Calculated properties

formula & symmetry & system & method & remark & result & experiment \\
\hline
C₆Al₂Cl₁₀N₂S₄ & P-1 & at 4.5 GPa & r2SCAN+rVV10 & doubtful: the cell isn't fully relaxed & calculated lowest direct bandgap 1.027 eV & - \\
Zn₃SeTe₂ & C222 & +1.5% biaxial strain in the (001) plane, other dimensions held & r²SCAN & - & directionally averaged hole effective mass (harmonic mean) 0.305 mₑ; elastic strain energy 4.126 meV per atom; average in-plane stress (tensile positive) 1.884 GPa & - \\
Li₆Si & R-3m & - & HSEsol & - & electronic DOS in a window of about ±0.2 eV centered on the Fermi energy 0.199 states/eV per atom & - \\
NbAs (niobium monoarsenide) & I4₁md & -1.5% uniaxial strain along [110] & r²SCAN & - & mean atomic volume 17.5 A^3/atom & unstrained NbAs (I41md): volume = 17.39 Å³/atom (diffraction) \\